Q: What does r2SCAN give for a single zirconium impurity atom in monoclinic MgSi [P21/m]?
A: The dilute heat of solution of Zr is -1.42 eV, the dissolution energy of zirconium at saturation is 0.55 eV and the change in crystal volume on incorporating a single zirconium impurity is -4.3 Å^3.

As measured, the (10-10) surface of GaN (P63mc) has an electron affinity of 4.06 eV ((10-10) face, scanning tunnelling spectroscopy in vacuum). As measured, GaN (P63mc) has an ionisation energy of 7.5 eV (p-type; sum of electron affinity and band gap).
Task: estimate the r²SCAN+D3 result for a wurtzite GaN(10-10) slab.
Answer: semilocal ionization energy 5.99 eV and electron affinity (semilocal DFT) 3.57 eV

Q: What does rev-vdW-DF2 give for tetradymite-type Sb2Te2Se [R-3m]?
A: The density is 6.19 g/cc and the energy relative to the most stable decomposition products is -10 meV/atom.

Task: estimate the r2SCAN result for the (211) surface of YMgCu4 [F-43m].
Answer: surface energy σ 1.51 J m⁻²

Task: estimate the r2SCAN result for orthorhombic Cs2SeS [Imm2].
Answer: B0 12 GPa

Q: What does the study of doping limits (r²SCAN+rVV10, against HSE06's band edges) give for tetragonal Ag2BeGeSe4 [I-4]?
A: The CBM energy minus n-type Fermi-level pinning energy is 0.66 eV and the lowest Fermi level attainable by p-type doping, referenced to the VBM is 0.06 eV.

Q: What does r²SCAN (on a learned potential's structures, which DFT didn't relax again where its forces were small, with any size correction from that potential's own relaxations) give for orthorhombic CaGd2O4 [Pnma] (remark: here with no correction for the supercell's size)?
A: The interstitial Cu migration barrier along the lowest-energy path is 0.787 eV.

Q: What does the study of a defect (r²SCAN, against HSE06's band edges) give for the Zn_i defect in hexagonal BaSn3O4 [P-62c]?
A: The defect formation enthalpy at mid-gap EF under the growth conditions most favourable to the defect is 2.14 eV and the ΔEf of the interstitial (EF at mid-gap, μ of the pure element) is 1.67 eV.

Task: estimate the r2SCAN result for cubic FeZn7 [Pm-3].
Answer: ΔHf 0.15 eV per atom

Q: What does r2SCAN give for the (310) surface of Nb4Fe4Si7 [I4/mmm]?
A: The surface energy σ is 2.41 J m⁻².

Task: estimate the HSE06 result for monoclinic Cu2SiSe3 [Cc].
Answer: computed energy band gap 1.45 eV

Experimentally, CuWO4 (P-1) has a formation enthalpy of -1105 kJ/mol (298 K).
Task: estimate the r2SCAN result for monoclinic wolframite-type CuWO4 [P2/c].
Answer: ΔHf -1.78 eV per atom

Task: estimate the LDA result for a cubic CoPt3Si8(110) slab [Pm-3m] (spin polarization neglected).
Answer: surface energy σ 1.43 J m⁻²

Task: estimate the r2SCAN result for the V_O^× defect in 6H-BaRuO3 [P63/mmc].
Answer: change in net magnetic moment per vacancy 0.00 μB

Task: estimate the r2SCAN result for Fe3AlSi2 [P6/mmm].
Answer: mean E_vac for a set of vacancies 2.32 eV

Q: What does r2SCAN give for Zr2PdSb3 [P-4m2]?
A: The cell volume per atom is 22.5 Å³/atom.

Task: estimate the r2SCAN result for LaAl12 [I4/mmm].
Answer: total magnetic moment per atom 0.00 Bohr magnetons per atom

Task: estimate the r²SCANh result for the V_Br^× defect in trigonal Cs3As2Br9 [P-3m1] (Br-rich conditions).
Answer: defect formation enthalpy ΔHf 1.79 eV

Task: estimate the r2SCAN result for monoclinic BaZnGaF7 [P21/c].
Answer: computed energy band gap 5.68 eV

Task: estimate the r2SCAN result for orthorhombic TmNiGe2 [Cmcm].
Answer: density 9.05 g/cc, energy relative to the most stable decomposition products 14 meV/atom and electronic DOS g(EF) 0.36 per eV per atom

Task: estimate the r2SCAN result for an orthorhombic V2O5(001) slab [Pmmn].
Answer: surface energy σ 0.13 J m⁻²

Experiment gives Fe2TeO6 (P42/mnm) an ordered moment of 4.19 μB (for Fe, 4.2 K).
Task: estimate the r2SCAN result for trirutile Fe2TeO6.
Answer: max. atomic moment 3.90 μB, magnetization 0.00 T and energetic preference for ferromagnetism over the lowest-lying alternative ordering -128 meV per magnetic atom

Q: What does r2SCAN give for the V_W^× defect in monoclinic Ba2W2N5 [C2/m]?
A: The change in net magnetic moment per vacancy is 0.00 μB.

Q: What does r²SCAN+rVV10 give for tetragonal ScGeO [P4/nmm]?
A: The density is 4.77 g/cc, the energy relative to the most stable decomposition products is 83 meV/atom, the cohesive energy of the solid is 6.00 eV per atom and the electronic DOS g(EF) is 0.18 per eV per atom.